Calculated properties

Calculations on SrHfSe3 (P-1) (on the lattice of BaHfSe3) with DD-r²SCANH yield a theoretical band gap of 1.50 eV.
With MACE-MPA-0 (machine-learned potential), we obtain for BSiPN4 (R3) a shear modulus (Hill average) of 63.39 GPa, a Young's modulus (Hill average) of 167.8 GPa, an elastic constant C11 of 327.5 GPa, an elastic constant C12 of 114.5 GPa, an elastic constant C13 of 72.46 GPa and an elastic constant C33 of 268.9 GPa.
Calculations on Heusler Au2CeIn with GGA-PBEsol yield a volume of 21.4 Å³ per atom. As measured, Au2CeIn (Fm-3m) has a volume of 22.28 Å³/atom (diffraction).
Calculations on Rh2Zr (Fd-3m) with MACE-MPA-0 (machine-learned potential) (remark: without LO-TO splitting) yield a highest zone-center phonon of 305 cm⁻¹.
Calculations on ordered In0.2Sc0.4Al0.4N (Imm2) with PET-OMAD-S (machine-learned potential) yield an elastic Debye temperature of 533.3 K.
With r²SCAN, we obtain for AsBa2LuO6 (Fm-3m) (remark: doubtful) a hole mass (harmonic mean over directions) of 1.688 m_e.
With GGA-PBEsol, we obtain for BaCu3O5Sr (Amm2) (-3% biaxial strain in the (001) plane) (remark: without LO-TO splitting) a highest zone-center phonon of 606 cm⁻¹.
With MACE-MPA-0 (machine-learned potential), we obtain for CSnYZr (P63mc) a shear modulus (Hill average) of 52.02 GPa, a Young's modulus (Hill average) of 128.5 GPa, an elastic constant C11 of 154.0 GPa, an elastic constant C12 of 54.88 GPa, an elastic constant C13 of 35.92 GPa and an elastic constant C33 of 167.0 GPa.
With PET-MAD-S 1.6 (machine-learned potential), we obtain for Ba2AuN (R3m) a lowest optical phonon at the zone centre (negative if imaginary) of 44.28 cm⁻¹.
With PBEsol+DMFT, we obtain for SrTiPt (P4/nmm) a largest lasting moment of a d shell in the paramagnet of 0.228 μB, a largest instantaneous moment of a d shell of 1.667 μB and a mass enhancement of the quasiparticles of 1.147.
Calculations on ordered Cs0.25K0.5Li0.25Cl (Cmmm) with r²SCAN yield a mean distance from Li to its 6 nearest neighbours of 2.794 Å.
Calculations on ordered Mg0.2Hg0.8Te (R3m) with r²SCAN yield a density of 6.916 g/cm³, a mean distance to the nearest neighbour of 2.832 Å, a lattice constant a of 4.641 Å and a mean distance from the Mg site to its 4 nearest neighbours of 2.808 Å.
Calculations on AgAl2Au2Sr (C2/m) with LDA yield a density of states within about 0.4 eV of the Fermi level of 0.356 states/eV per atom.
Calculations on Al6RhRu5 (P4/mmm) with r²SCAN yield a phonon-limited resistivity at 300 K of 9.1 μΩ cm.
Calculations on Li3Tl (Fm-3m) (+1% biaxial strain in the (111) plane, other dimensions held) with HISS (remark: without LO-TO splitting) yield a highest zone-center phonon of 344 cm⁻¹.
With WC, we obtain for AlZn2Zr (P4/mmm) a density of states within about 0.2 eV of the Fermi level of 0.466 states/eV per atom and a mean Fermi velocity of 5.857 10⁵ m/s.